Benchmark for CaZrO3 (Pnma)

### Density
| source | value | notes |
|---|---|---|
| DFT-r2SCAN | 4.288 g/cm³ | calculated |
| DFT (LDA) | 4.793 g/cm³ | calculated |
| experiment | 4.621 g/cm³ | perovskite type, X-ray cell volume |

### Volume
| source | value | notes |
|---|---|---|
| DFT-r2SCAN | 12.04 Å³/atom | calculated |
| PET-OMat-S (machine-learned potential) | 14.16 Å³/atom | calculated |
| DFT-PBEsol | 13.67 Å³/atom | calculated |
| DFT (LDA) | 12.42 Å³/atom | calculated |
| MACE-MPA-0 (machine-learned potential) | 13.36 Å³/atom | calculated |
| experiment | 12.87 Å³/atom | diffraction |

### Formation energy
| source | value | notes |
|---|---|---|
| DFT-r2SCAN | -3.535 eV/atom | calculated |
| experiment | -1776 kJ/mol, or -3.682 eV/atom | formation enthalpy, powder, 298.15 K, hydrofluoric acid solution calorimetry |